Computed values

When BiSI (Pnma) is measured, the band gap is 1.63 eV (band-edge photoluminescence peak at room temperature).
Task: estimate the vdW-DF3-opt2 result for BiSI in P3m1.
Answer: calculated band gap 1.82 eV

Q: What does HSE06 give for Au₃RhV₄ in I4/mmm (remark: doubtful: a missing or small moment may come from starting with too little spin, or none)?
A: The energy of formation is -0.06 eV per atom.

Q: What does LDA give for AlIn3Te4 in I422 (remark: doubtful: the cell and its end members may not have kept one structure)?
A: The energy of mixing from InTe and AlTe in the I4/mcm structure is 85.64 meV/atom.

Task: estimate the SevenNet-l3i5 (machine-learned potential) result for CoInIrTi in F-43m (on the lattice of ScIrCoIn).
Answer: lowest optical phonon at the zone centre (negative if imaginary) 50.28 cm⁻¹